## aluminum niobate (Cmmm, no. 65), +1% biaxial strain in the (100) plane
TM results
cell volume per atom: 10.5 A^3/atom

## Co₄FeTi₃ (Im-3m, no. 229), on the lattice of Co4Mn3Fe
DFT (r2SCAN) results
lowest zone-center optical phonon frequency (negative if imaginary): 177.1 cm-1

## SSeZn₂ (Cm, no. 8)
hybrid DFT (HSE06) results
calculated band gap: 2.89 eV

## Ca3AsIBr2 (P4/mmm)
DFT (r2SCAN) results
formation energy from the elements: -2.00 eV per atom

## Hf₄S₆Se₄Ti (P3m1, no. 156)
r2SCAN+D3(BJ)-ATM results
formation energy from the elements: -1.69 eV per atom

## MgZn3Se4 (R3m)
PET-MAD-S 1.6 (machine-learned potential) results
lowest zone-center optical phonon frequency (negative if imaginary): 41.09 cm-1

## cobalt metavanadate (C2/m, no. 12)
PBEsol+U+SOC results
largest local spin magnetic moment μ_spin: 2.721 μ_B
largest single-atom μ_orb (magnitude): 0.188 μ_B
measured: ordered moment 4.77 μB (for Co, including a large orbital part, at 4 K, by neutron diffraction, on a powder)

## Se₃TeW₂ (Imm2, no. 44)
rVV10 results
remark: doubtful
directionally averaged hole effective mass (harmonic mean): 0.625 m_e

## ZnMoO4 (P2/c), +1.5% uniaxial strain along [001]
DFT (r2SCAN) results
total energy per atom referenced to zero strain: 1.504 meV/atom
σ_uniaxial (tensile > 0): 2.951 GPa

## Ca₂Cl₂Te (P-3m1, no. 164)
GLLB-SC results
remark: doubtful
directionally averaged hole effective mass (harmonic mean): 0.693 m_e

## CdHg₂MgS₄ (Pm, no. 6)
DFT-PBEsol results
lowest zone-center optical phonon frequency (negative if imaginary): 24.10 cm-1

## Cs3Rb5Te4 (Pm)
PET-OMAD-S (machine-learned potential) results
cell volume per atom: 47.2 A^3/atom